[HSE06] Sn5Si2C [No. 156], at 2 GPa: density of electronic states g(E) within roughly 0.2 eV on either side of the Fermi level = 0.147 states/eV per atom
[HSEsol] hafnium zirconium arsenide Hf2Zr2As [No. 164]: lowest zone-center optical phonon frequency (negative if imaginary) = 73.31 cm-1
[r²SCAN] zirconium titanium tantalum silicide ZrTi3Ta4Si4 [No. 38]: E_form = -0.60 eV per atom
[HISS] lead zirconium titanium oxide Pb2ZrTiO6 [No. 8]: calculated minimum direct band gap = 4.438 eV, reciprocal of the direction-averaged inverse hole effective mass = 0.553 m₀, Voigt–Reuss–Hill shear modulus = 46.68 GPa, modulus of elasticity (Hill average) = 124.3 GPa, Poisson's ratio (Voigt–Reuss–Hill average) = 0.332, polycrystalline longitudinal sound velocity = 4.832 km/s [observed: PbZr0.5Ti0.5O3 (alloy): shear modulus = 30 GPa (ceramic, sample possibly porous)]
[optB88-vdW] intermetallic YbLu3Co8 [No. 115] (remark: 4f moments left out): density of electronic states g(E) within roughly 0.4 eV on either side of the Fermi level = 1.271 states/eV per atom, spin polarization ratio near the Fermi energy = -36.62 %, highest spin moment of any atom = 0.881 μB
[SG4] intermetallic NbRu [No. 59]: E_form = 0.09 eV per atom
[LAK] ZrCuSiAs-type LaZnAsO [P4/nmm] (remark: doubtful: it includes the strain energy of another functional's geometry): E_form = -2.10 eV per atom
[r²SCAN] Ga2In2BAs5 [No. 119], +4.5% uniaxial strain along [110], other dimensions held: E(ε) − E(0) = 14.92 meV per atom, uniaxial stress (+ tensile, − compressive) = 4.539 GPa
[mBEEF] tetragonal RuSrO3 [No. 140], -2% uniaxial strain along [001]: cell volume per atom = 12.1 Å³/atom [observed: unstrained RuSrO3 (Pnma): volume = 12.08 Å³/atom (diffraction)]
[PBEsol] silver indium fluoride Ag2InF5 [No. 71]: cell volume per atom = 14.7 Å³/atom
[PBEsol] VFe4AlSi2 [R-3m]: B_0 = 257 GPa
[PBEsol] AgH3NBr [P21/m]: cell volume per atom = 13.8 Å³/atom [observed: volume = 13.75 Å³/atom (100 K, diffraction)]
[PBEsol+DMFT] VIr2Zn [P4/mmm]: largest paramagnetic-state d-shell local moment at long times = 0.276 μB, maximum instantaneous local moment of a d shell = 1.814 μB, m*/m_band = 1.192
[PET-OMAD-S (machine-learned potential)] Hg3ZnSeTe3 [R3m]: B_0 = 45 GPa
[HSE06] GeCO2Cl [No. 12]: calculated minimum direct band gap = 3.825 eV
[HSE06] LaRuGe2 [R-3m]: single-crystal elastic constant C44 = 62.91 GPa
[HSE06] KRb3I4Br2Cl2 [P1] (remark: doubtful): reciprocal of the direction-averaged inverse hole effective mass = 2.398 m₀
[LDA] cesium gold zinc telluride CsAuZnTe2 [No. 67]: cell volume per atom = 31.8 Å³/atom
[HISS+SOC] potassium lutetium indium bromide KLuIn2Br6 [No. 146]: calculated energy gap = 4.45 eV
[PBEsol+SOC] Cs3ClBr2 [No. 164] (remark: without LO-TO splitting): maximum zone-center phonon frequency (no LO-TO splitting) = 122 cm-1
[r²SCAN] Sr2SSe [No. 123]: a = 4.360 angstrom, length of lattice vector c = 6.166 angstrom, density ρ = 4.055 g cm⁻³, average nearest-neighbor distance ⟨d_NN⟩ = 3.083 angstrom, minimum distance from Sr to any other atom = 3.083 angstrom
[SevenNet-0 (machine-learned potential)] copper aluminum indium oxide CuAl4InO8 [No. 160], on the lattice of CuAl4GaO8 (remark: without LO-TO splitting): maximum zone-center phonon frequency (no LO-TO splitting) = 775 cm-1
[MS1] tin telluride SnTe [No. 160]: cell volume per atom = 31.7 Å³/atom [observed: SnTe (Fm-3m): volume = 31.11 Å³/atom (diffraction)]
[r²SCAN] scandium zirconium vanadium phosphide ScZrV2P2 [No. 107]: lowest zone-center optical phonon frequency (negative if imaginary) = 174.2 cm-1